Compound  Symmetry  System  Theory  Volume per atom [Å3/atom]  observed
SrSe  P6₃/mmc  -  r2SCAN+rVV10  30.9  SrSe (Fm-3m): volume 30.23 Å³/atom (diffraction)
AlN  P42/mnm  -1.5% uniaxial strain along [110]  PBEsol+D3(BJ)  10.7  unstrained AlN (P63mc): volume 10.43 Å³/atom (diffraction)
Ni₃In₂Ge  P6/mmm  -  HSE06  16.0  -
Na₄OBr₂  I4/mmm  -  HSE06  21.8  volume 21.77 Å³/atom (diffraction)
ZrVAu  P4/nmm  at 2.5 GPa  PBEsol  17.0  -
stannite Cu₂ZnGeS₄  I4̄2m  +0.8% uniaxial strain parallel to [001]  r2SCAN  18.6  -
ordered ZnS₀.₇₅Se₀.₂₅  P4̄m2  -  CHGNet 0.3.0 (machine-learned potential)  21.0  -
LaHgHfBi3  P21/m  -  HISS  29.2  -
Sr₆AsN  C2/m  -3% uniaxial strain parallel to [100]  r2SCAN  39.9  -
ordered Cd₀.₇₅Zn₀.₂₅S₀.₇₅Te₀.₂₅  Pm  -0.5% biaxial strain parallel to (010)  LDA  24.9  -
Sn2Te  P63/mmc  -  r2SCAN-L  30.9  -
C₃IN  P2₁/m  -  rVV10  20.6  -
BaSrPdAg  F4̄3m  -  r2SCAN  29.5  -
MoP  P-6m2  +1% biaxial strain in the (0001) plane  PET-OMAD-S (machine-learned potential)  14.2  unstrained MoP (P-6m2): volume 14.35 Å³/atom (diffraction)
Ti₂MoZn  Fm3̄m  -  LDA  14.7  -
HgCd4Se5  I-4  -  r2SCAN+SOC  28.9  -